Within GGA-PBE, SmNi4B4 (P42/n) is found to have a V/N of 11 A^3/atom.
Within PET-OMat-S (machine-learned potential), Mo4Cr2CN (P-3m1) is found to have a V/N of 13 A^3/atom.
Within GGA-PBEsol, Sc3InBN5 (I4mm) is found to have a V/N of 11 A^3/atom.
TiNiGe (titanium nickel germanide) (#62) was studied in r²SCAN, where its V/N equals 14 A^3/atom.
Within GFN1-xTB (tight binding), GeSi (#164) (biaxially strained by +1.2% in the (0001) plane) is found to have a V/N of 23 A^3/atom.
Hf2InC MAX phase (P63/mmc) was studied in MACE-MPA-0 (machine-learned potential), where its V/N equals 18 A^3/atom.
HfTe (hafnium telluride) (#187) was studied in DFT-LDA, where its V/N equals 22 A^3/atom.
Within SevenNet-l3i5 (machine-learned potential), In2GaP3 (indium gallium phosphide) (#156) is found to have a V/N of 25 A^3/atom.
Within GGA-PBEsol, Sc2InN3 (scandium indium nitride) (#123) (+1.5% strain applied along the [001] axis) is found to have a V/N of 12 A^3/atom.
Within GGA-PBEsol, Ba2FeTaO6 (barium iron tantalate) (#123) (-4.5% strain applied along the [110] axis) (remark: not the ground state) is found to have a V/N of 13 A^3/atom.
the Er-Fe-Co-Cu compound Er2Fe2CoCu (#38) was studied in GGA-PBE, where its V/N equals 16 A^3/atom.
dolomite-type BaB2TiO6 (R-3) (+1% uniaxial strain along [0001]) was studied in GGA-PBEsol, where its V/N equals 12 A^3/atom. Experiment gives unstrained BaB2TiO6 (R-3) a volume of 11.92 Å³/atom (diffraction).
Within GGA-PBEsol, La2MnSnO6 (lanthanum manganese tin oxide) (#12) (+1% strain applied along the [100] axis) is found to have a V/N of 13 A^3/atom.
Within GGA-PBE, SnGeN2 (Ima2) (+1.5% biaxial strain in the (010) plane) is found to have a V/N of 15 A^3/atom.
the Y-Ag-Hg-Mg compound Y3Ag2HgMg3 (#38) was studied in PET-OMAD-S (machine-learned potential), where its V/N equals 23 A^3/atom.
Within DFT-LDA, Hf2ZrTi2N5 (hafnium zirconium titanium nitride) (#160) (biaxially strained by +0.75% in the (0001) plane) is found to have a V/N of 11 A^3/atom.
the Li-Au-Bi compound Li2AuBi (#225) was studied in RPBE, where its V/N equals 19 A^3/atom. In the lab, Li2AuBi (F-43m) shows a volume of 18.38 Å³/atom (diffraction).
BN (boron nitride) (#216) (3 GPa) was studied in MS2, where its V/N equals 6 A^3/atom. In experiments on BN (F-43m) at ambient pressure, the volume is 5.91 Å³/atom (diffraction).
Within SevenNet-l3i5 (machine-learned potential), GeSiW (#8) is found to have a V/N of 15 A^3/atom.
ZrCl4 (P2/c) (-3% uniaxial strain along [100]) was studied in PBE+D3(BJ), where its V/N equals 27 A^3/atom. In experiments on unstrained ZrCl4 (P2/c), the volume is 27.82 Å³/atom (diffraction).
Within MACE-MPA-0 (machine-learned potential), In3AsSb2 (I-4m2) (+1.5% biaxial strain in the (100) plane) is found to have a V/N of 35 A^3/atom.
Br2CsIPb (#123) (biaxially strained by +1.6% in the (100) plane) was studied in GGA-PBEsol, where its V/N equals 45 A^3/atom.
Within PET-OMAD-S (machine-learned potential), In2GaAlN4 (indium gallium aluminum nitride) (#156) (P3m1 site ordering, fraction of unlike pairs = 30%) is found to have a V/N of 13 A^3/atom.
Within rev-vdW-DF2, Bi2Ge2Te5 (#160) (-1.5% strain applied along the [1-100] axis) is found to have a V/N of 32 A^3/atom.
Within r2SCAN+SOC, wurtzite lanthanum nitride is found to have a V/N of 22 A^3/atom. Measurements on LaN (Fm-3m) find a volume of 18.50 Å³/atom (diffraction).
CaZrO3 (R-3) was studied in MACE-MPA-0+D3(BJ) (machine-learned potential), where its V/N equals 14 A^3/atom. When CaZrO3 (Pm-3m) is measured, the volume is 12.99 Å³/atom (diffraction).
tetragonal silver iodide (#129) (biaxially strained by -1.5% in the (001) plane) was studied in PBE+D3, where its V/N equals 32 A^3/atom. When unstrained AgI (P6mm) is measured, the volume is 34.45 Å³/atom (diffraction).
Mg2CdZnO4 (magnesium cadmium zinc oxide) (#123) was studied in DFT-LDA, where its V/N equals 10 A^3/atom.
HfPtSi2 (hafnium platinum silicide) (#51) was studied in r²SCAN, where its V/N equals 16 A^3/atom.
the Ta-Nb-Co compound TaNbCo6 (#123) (8 GPa) was studied in PET-OMAD-S (machine-learned potential), where its V/N equals 11 A^3/atom.
Within PBE+D3(BJ), MoS2Se2Ta (#156) (biaxially strained by -0.75% in the (0001) plane) is found to have a V/N of 19 A^3/atom.
Within MACE-MPA-0 (machine-learned potential), TiMoSi4 (titanium molybdenum silicide) (#13) is found to have a V/N of 14 A^3/atom.